DFT results

Q: What does DFT-PBEsol give for an orthorhombic TaW(110) slab (Cmme) (9.2 Å film)?
A: The workfunction is 4.11 eV.

Q: What does DFT-PBE give for a rhombohedral Zr3CN(0001) slab (R-3) (15.8 Å film)?
A: The workfunction is 4.12 eV.

Task: estimate the revPBE result for a (001) slab of HfNi4As2 (about 8 Å thick (on the ordered crystal's own axes), with Fe for the outermost Ni).
Answer: workfunction 3.93 eV

Task: estimate the DFT-PBEsol result for an orthorhombic NiGe(001) slab (11.5 Å film).
Answer: workfunction 4.45 eV

Task: estimate the DFT-PBEsol result for a rhombohedral ZrNbCN(11-20) slab (R3m) (4.8 Å film).
Answer: workfunction 3.56 eV

Q: What does DFT (LDA) give for a monoclinic Al2AsSb(010) slab (Cm) (13.2 Å film)?
A: The workfunction is 4.27 eV.

Q: What does DFT (LDA) give for an ultrathin sheet of monoclinic CuNi3I8 (C2/m) (2 layers)?
A: The workfunction is 5.32 eV.

Q: What does DFT (r2SCAN) give for the (010) surface of TaNb2CN2 (Imm2) (6.6 Å film)?
A: The workfunction is 3.08 eV.

Task: estimate the rev-vdW-DF2 result for a PtCoO2 delafossite(11-20) slab (4.3 Å film).
Answer: workfunction 4.99 eV

Task: estimate the DFT (LDA) result for a tetragonal VCo3(100) slab (I4/mmm) (6.9 Å film) (remark: doubtful).
Answer: workfunction 4.44 eV

Q: What does DFT-PBEsol give for a C40 VSi2(0001) slab (10.6 Å film)?
A: The workfunction is 4.19 eV.
Experimentally, VSi2 (P6222) has a work function of 3.2 eV (298 K).

Task: estimate the DFT-PBE result for the (100) surface of TaNbP2 (Imm2) (8.3 Å film).
Answer: workfunction 4.63 eV

Q: What does revPBE+D3(BJ) give for a hexagonal GaSe(10-10) slab (P63/mmc) (13.0 Å film)?
A: The workfunction is 4.72 eV.
In the lab, GaSe (P-6m2) shows a work function of 5.2 eV (ultraviolet photoemission in ultrahigh vacuum).

Q: What does DFT-PBE give for an ultrathin sheet of monoclinic PdNb2S3Se3 (Cm) (1 layer) (remark: doubtful)?
A: The workfunction is 5.33 eV.

Task: estimate the DFT (r2SCAN) result for an alpha-Ta(110) slab (11.6 Å film).
Answer: workfunction 4.84 eV
Experiment gives the (110) surface of Ta (Im-3m) a work function of 4.75 eV (single crystal, (110) face, thermionic emission).

Q: What does DFT-PBEsol give for a WC-type MoP(11-20) slab (6.5 Å film)?
A: The workfunction is 4.64 eV.

Q: What does DFT-PBEsol give for a (10-10) film of AlCu (about 7 Å thick ({211} on the underlying cubic axes), with Ni for the outermost Cu)?
A: The workfunction is 4.37 eV.

Q: What does rev-vdW-DF2 give for an ultrathin sheet of orthorhombic WMoO6 (Amm2) (2 layers) (remark: doubtful)?
A: The workfunction is 8.91 eV.

Task: estimate the vdW-DF-C09 result for an orthorhombic TiNb2N3(010) slab (Cmcm) (7.6 Å film).
Answer: workfunction 3.36 eV

Q: What does DFT (r2SCAN) give for a monoclinic Cd2P3I(001) slab (C2/c) (14.7 Å film) (remark: doubtful: a missing or small moment may come from starting with too little spin, or none)?
A: The workfunction is 5.03 eV.

Q: What does DFT-PBEsol give for a tetragonal Cs5Sr2BiSb2(100) slab (I4mm) (9.0 Å film) (remark: doubtful: the cell's symmetry or starting geometry may have kept it from a lower structure)?
A: The workfunction is 1.98 eV.

Q: What does DFT-PBEsol give for the (110) surface of Ni2GeSi (Pmm2) (9.0 Å film)?
A: The workfunction is 4.75 eV.

Q: What does AM05 give for the (0001) surface of InAl3 (P63/mmc) (5.1 Å film)?
A: The workfunction is 4.01 eV.

Task: estimate the DFT-PBEsol result for a tetragonal La3Ni2B2N3(100) slab (I4/mmm) (3.7 Å film).
Answer: workfunction 2.61 eV

Q: What does DFT-PBEsol give for an orthorhombic NbMo2(100) slab (Fmmm) (7.9 Å film)?
A: The workfunction is 4.07 eV.

Q: What does PBE+D3(BJ) give for an ultrathin sheet of monoclinic TaMoS4 (C2/m) (2 layers)?
A: The workfunction is 5.96 eV.

Task: estimate the DFT-PBE result for a cubic Cu(001) slab (Fm-3m) (5.4 Å film).
Answer: workfunction 4.62 eV
Measurements on the (001) surface of Cu (Fm-3m) find a work function of 4.6 eV (single crystal, (001) face).

Task: estimate the DFT-PBE result for a monoclinic MoP2(100) slab (C2/m) (14.7 Å film).
Answer: workfunction 4.54 eV

Q: What does DFT-PBE give for a trigonal Pd3PtTe4(10-10) slab (P-3m1) (7.2 Å film)?
A: The workfunction is 4.65 eV.

Task: estimate the DFT-PBEsol result for a hexagonal NbSi2(0001) slab (4.4 Å film).
Answer: workfunction 4.36 eV
In the lab, NbSi2 (P6222) shows a work function of 4.34 eV.

Q: What does DFT-PBE give for an orthorhombic TiSe(100) slab (Pnma) (6.4 Å film)?
A: The workfunction is 4.61 eV.

Task: estimate the DFT-PBE result for the (001) surface of TiTa2Si6 (C222) (19.7 Å film).
Answer: workfunction 4.11 eV